First-principles data

According to PET-MAD-S 1.6 (machine-learned potential), strontium hafnium copper antimonide (SrHfCu<sub>2</sub>Sb<sub>4</sub>) in P4mm (P = 2 GPa) has a volume of 22.3 Å3/atom. According to GGA-PBE, IrAg in R-3m has a volume of 15.8 Å3/atom. According to PET-MAD-S 1.6 (machine-learned potential), Hg2SSe in P63mc has an isotropic shear modulus μ (Hill approximation) of 13.45 GPa, an E<sub>VRH</sub> of 37.02 GPa, a stiffness matrix element C11 of 67.72 GPa, a stiffness matrix element C12 of 43.27 GPa, a stiffness matrix element C13 of 36.22 GPa and a stiffness matrix element C33 of 80.96 GPa. According to GGA-PBEsol, yttrium scandium indium nitride (Y<sub>3</sub>Sc<sub>2</sub>InN<sub>6</sub>) in Cm has a harmonic mean of the directional hole effective masses of 0.392 m₀. At the GGA-PBE level, the Zr-Cu-Pb compound ZrCuPb in P6<sub>3</sub>/mmc shows a D(E) averaged from about 0.2 eV below to about 0.2 eV above E<sub>F</sub> of 0.388 states/eV per atom. According to LDA, PtGeNi<sub>2</sub>Si<sub>4</sub> in P2/m has a volume of 14.1 Å3/atom. At the r²SCAN level, Ruddlesden-Popper Sr2ZrO4 in I4/mmm (-4.5% biaxial strain in the (001) plane, other dimensions held) (remark: doubtful) shows a harmonic mean of the directional hole effective masses of 1.435 m₀. At the GGA-PBE level, the Co-Ag compound CoAg in P4/nmm shows a theoretical density of 9.563 g cm⁻³, a mean nearest-neighbour (NN) spacing of 2.569 angstrom, a lattice parameter a of 2.804 angstrom, a c of 7.369 angstrom and an average Co-site bond length (14 nearest neighbors) of 2.782 angstrom. At the r²SCAN level, indium(I) sulfide (In<sub>2</sub>S) in Pn-3m (remark: doubtful) shows a D(E) averaged from about 0.2 eV below to about 0.2 eV above E<sub>F</sub> of 0.713 states/eV per atom. At the PET-OMat-S (machine-learned potential) level, the Ru-Pt-Ni compound Ru<sub>2</sub>PtNi in P3m1 shows an isotropic shear modulus μ (Hill approximation) of 97.72 GPa, an E<sub>VRH</sub> of 259.2 GPa, a stiffness matrix element C11 of 413.4 GPa, a stiffness matrix element C12 of 178.1 GPa, a stiffness matrix element C13 of 159.1 GPa and a stiffness matrix element C33 of 421.8 GPa. At the PBE+D3 level, Zn5C2Te in P-62m (-2% biaxial strain in the (0001) plane) shows a volume of 15.9 Å3/atom. At the MACE-MPA-0 (machine-learned potential) level, the Fe-Co-Pt-Ni compound FeCo<sub>2</sub>PtNi<sub>4</sub> in P-4m2 shows a ΔH<sub>f</sub> of -0.05 eV/atom. At the EDIP (force field) level, 4H-silicon carbide (-2.4% equibiaxial strain in (0001)) shows a volume of 10.0 Å3/atom. Experiment gives unstrained SiC (R3m) a volume of 10.36 Å³/atom (diffraction). At the GGA-PBE level, cesium hafnium lead chloride (Cs<sub>4</sub>HfPbCl<sub>12</sub>) in R-3m (remark: doubtful) shows a harmonic mean of the directional hole effective masses of 2.261 m₀. According to SevenNet-0 (machine-learned potential), barium strontium oxide (BaSrO<sub>2</sub>) in R-3m (P2/m configuration) has a configurational energy (R-3m ordering taken as zero) of 0.000 meV per atom. At the GGA-PBEsol level, the Ni-Au-Sn compound Ni<sub>3</sub>Au<sub>3</sub>Sn<sub>2</sub> in R-3m (+2% equibiaxial strain in (10-10)) shows a D(E) averaged from about 0.2 eV below to about 0.2 eV above E<sub>F</sub> of 0.453 states/eV per atom, a strain energy of 1.511 meV per atom and a half-trace of the in-plane stress tensor (compression negative) of 1.162 GPa. At the HSE06@PBE level, wurtzite aluminum antimonide (-0.5% equibiaxial strain in (11-20)) shows a computed direct band gap of 1.537 eV. As measured, unstrained AlSb (phase not stated) has a smallest direct gap of 2.3 eV (0 K, at zone centre). According to r²SCAN, a sheet of GST124 (GeSb<sub>2</sub>Te<sub>4</sub>) (remark: doubtful) has an ionization energy of 4.69 eV. At the PBE+U level, Gd2Mn2O5 in Pbam shows a largest on-site spin moment of 6.830 μB. At the PBE+D3(BJ) level, AuGaSSe in Cm (+0.5% equibiaxial strain in (001)) (remark: doubtful) shows a D(E) averaged from about 0.2 eV below to about 0.2 eV above E<sub>F</sub> of 0.227 states/eV per atom. At the PET-OMat-S (machine-learned potential) level, In<sub>4</sub>As<sub>3</sub>Sb in P3m1 shows a ΔH<sub>f</sub> of -0.19 eV/atom. According to GGA-PBEsol, gallium aluminum nitride (GaAlN<sub>2</sub>) in P3m1 has a stiffness matrix element C33 of 383.2 GPa, a stiffness matrix element C44 of 97.59 GPa, a VRH Poisson's ratio of 0.258, an estimated Vickers hardness (empirical correlation) of 17.06 GPa, an aggregate compressional wave velocity V<sub>P</sub> of 8.552 km/s and an isotropic aggregate V<sub>S</sub> of 4.882 km/s. According to SCAN, gallium aluminum phosphide (Ga<sub>2</sub>Al<sub>3</sub>P<sub>5</sub>) in I-4m2 (P = 1.5 GPa) has a volume of 20.0 Å3/atom. At the GGA-PBE level, Cu3In2AlO6 in C2/m (+4.5% uniaxial strain along [001], other dimensions held) shows a mean nearest-neighbour (NN) spacing of 1.971 angstrom, a minimum first-shell coordination distance d<sub>min</sub> of In of 2.211 angstrom and a first-shell In bond distance (max.) of 2.258 angstrom. At the PET-MAD-S 1.6 (machine-learned potential) level, lithium silver iodide (Li<sub>4</sub>AgI<sub>5</sub>) in R-3m (remark: without LO-TO splitting) shows a highest Γ-point phonon frequency of 301 cm^-1. At the rev-vdW-DF2 level, TiSi<sub>3</sub>C<sub>4</sub> in Pmm2 shows a D(E) averaged from about 0.2 eV below to about 0.2 eV above E<sub>F</sub> of 0.173 states/eV per atom. At the PET-OMat-S (machine-learned potential) level, Al5N3As2 in I-4m2 shows a B<sub>0</sub> of 119 GPa. At the r²SCAN level, niobium titanium molybdenum sulfide (NbTi<sub>2</sub>MoS<sub>8</sub>) in P-6m2 (+1.6% axial strain in the [11-20] direction) shows a D(E) averaged from about 0.4 eV below to about 0.4 eV above E<sub>F</sub> of 0.339 states/eV per atom. At the GGA-PBE level, lanthanum scandium titanium oxide (La<sub>2</sub>ScTiO<sub>6</sub>) in P4/mmm (at the lattice parameters of La<sub>2</sub>ScAlO<sub>6</sub>) shows a D(E) averaged from about 0.2 eV below to about 0.2 eV above E<sub>F</sub> of 0.390 states/eV per atom, a spin polarization near E<sub>F</sub> of 15.06 % and a largest on-site spin moment of 0.215 μB. According to GGA-PBE, molybdenum tantalum silicide (MoTaSi<sub>2</sub>) in R-3m has a theoretical density of 8.445 g cm⁻³, a mean nearest-neighbour (NN) spacing of 2.523 angstrom, a lattice parameter a of 3.616 angstrom, a c of 17.35 angstrom and an average Mo-site bond length (6 nearest neighbors) of 2.506 angstrom. At the rigid-ion Morse (force field) level, magnesium zinc oxide (Mg<sub>2</sub>ZnO<sub>3</sub>) in I4/mmm (+1.6% strain along [100], no Poisson relaxation) shows a lowest optical-branch frequency at the BZ center (negative for an imaginary mode) of 160.5 cm^-1. According to GGA-PBEsol, the Ti-Pd-Ag compound TiPd<sub>2</sub>Ag in Fm-3m (remark: doubtful: the cell is unstable against strain in DFT) has a stiffness matrix element C11 of 119.8 GPa, a stiffness matrix element C12 of 197.3 GPa and a stiffness matrix element C44 of 73.77 GPa.